Simulation summary

When La3Co4Si4 in No. 217 is calculated with GGA-PBEsol, the D_calc is 6.79 g/cc, the E_compound − E_competing phases is 47 meV atom⁻¹ and the D(E_F) is 0.72 per eV per atom.
We ran r²SCAN on Nb7Sn in No. 69 and found that its E_form is 0.14 eV per atom.
We ran r²SCAN on AgMgGaSe3 in No. 20 and found that its calculated bandgap is 1.46 eV.
When LaZn3As3 (Pnma) is measured, the volume is 21.41 Å³/atom (296 K, diffraction). When LaZn3As3 in Pnma is calculated with r²SCAN, the mean atomic volume is 21.4 Å³ per atom.
When LaMgGa3O7 in No. 35 is calculated with r²SCAN, the E_form is -2.49 eV per atom.
When ordered Gd3Ta0.75Nb0.25O7 in No. 12 is calculated with r²SCAN, the mean atomic volume is 13.5 Å³ per atom.
When Sr5Ni2Bi in No. 140 is calculated with r²SCAN, the E_form is -0.28 eV per atom.
We ran r²SCAN on FeSi-type PtGa (100) and found that its E_surf is 1.15 J m-2.
When LiCa2Cu2 in No. 65 is calculated with r²SCAN+rVV10, the bulk modulus B is 29 GPa.
When PoO2 (110) in No. 225 is calculated with r²SCAN (remark: perhaps lowered by a distortion), the E_surf is 0.58 J m-2.
We ran the study of a defect in DD-RSH-CAM (with r²SCAN+rVV10's lattice and size correction) on the point defect V_Se in epsilon-InSe and found that its defect acceptor ionization energy E_A − E_V from DD-RSH-CAM is 1.36 eV and its separation of the deepest V_Se level from E_V or E_C, whichever is closer (DD-RSH-CAM) is 0.11 eV.
When Mg2ZnTe3 in No. 9 is calculated with HSE, the calculated bandgap is 2.85 eV.
We ran LDA on Ta2Ge in No. 62 and found that its modulus of elasticity in shear is 109 GPa and its modulus of elasticity in tension is 282 GPa.
When ordered Hf0.75Ti0.25C (001) in No. 123 is calculated with r²SCAN (remark: on the second side of (001), with the saddle 0.36 eV below the gas), the r2SCAN activation energy for H2O dissociation from the gas phase is 0.00 eV.
We ran RPBE on SmTl2 in No. 65 (remark: +2.02 eV on another face) and found that its ΔE_H* − ΔE_S* (RPBE) is 1.74 eV.
We ran r²SCAN, against HSE06's band edges on As on S's site in CuGaSeS in I212121 and found that its acceptor ionisation energy (E_A − E_V) is 0.23 eV and its depth ΔE of the deepest defect level from the closer of E_c and E_v is 0.23 eV.
We ran r²SCAN, against HSE06's band edges on Ga on Ta's site in M'-YTaO4 in P2/c and found that its donor energy level below the bottom of the conduction band is 4.67 eV, its depth ΔE of the deepest defect level from the closer of E_c and E_v is 1.96 eV, its defect PL peak position is 2.46 eV and its classical capture barrier is 1.22 eV.
We ran r²SCAN on LaNbN2 in No. 194 and found that its modulus of elasticity in shear is 122 GPa and its modulus of elasticity in tension is 308 GPa.
In the lab, MgP4O6Cl10 (P-1) shows a volume of 23.18 Å³/atom (diffraction). We ran r²SCAN+rVV10 on MgP4O6Cl10 in P-1 and found that its mean atomic volume is 22.2 Å³ per atom.
In the lab, CuMoO4 (P-1) shows a bulk modulus of 68 GPa (γ, powder, third-order Birch-Murnaghan fit, B0' = 3.1, high-pressure XRD). We ran r²SCAN on CuMoO4-III and found that its bulk modulus B is 105 GPa.
When ordered Mg0.2Hg0.4Cd0.4Se (221) in No. 5 is calculated with r²SCAN+rVV10, the E_surf is 0.43 J m-2.
When Zn12Ti23GeO60 in No. 8 is calculated with HSE, the calculated bandgap is 4.46 eV.
We ran r²SCAN on Dy2Cu3Ga in No. 8 (remark: 4f levels left out) and found that its calculated bandgap is 0.00 eV.
We ran r²SCAN on Ge3P4 (100) in No. 215 and found that its IP is 5.20 eV.
We ran HSEsol on Ag8Cd15Al8SnS32 in No. 82 and found that its mean atomic volume is 22.9 Å³ per atom.
When ordered MgTe0.25Se0.75 in No. 160 is calculated with r²SCAN+rVV10, the modulus of elasticity in shear is 16 GPa and the modulus of elasticity in tension is 43 GPa.
We ran r²SCAN on Ta4W in I4/m and found that its magnetic moment per atom is 0.00 μ_B/atom.
When Ba3CoN3 (10-11) in No. 176 is calculated with r²SCAN, the E_surf is 0.54 J m-2.
We ran r²SCAN+rVV10 on NaBC in No. 194 and found that its D_calc is 2.71 g/cc, its E_compound − E_competing phases is 6 meV atom⁻¹ and its cohesive energy per atom is 5.18 eV per atom.
We ran the study of a defect (r²SCAN, against HSE06's band edges) on the point defect Ni_Si in Ag2CdSiTeS3 in No. 8 and found that its ΔE_f of the defect at midgap under optimal growth conditions for its formation is 0.89 eV.
When Cu2ZnTiSe4 in No. 31 is calculated with HSE, the calculated bandgap is 1.61 eV.
We ran r²SCAN on Al4SiC4 in No. 62 and found that its magnetic moment per atom is 0.00 μ_B/atom.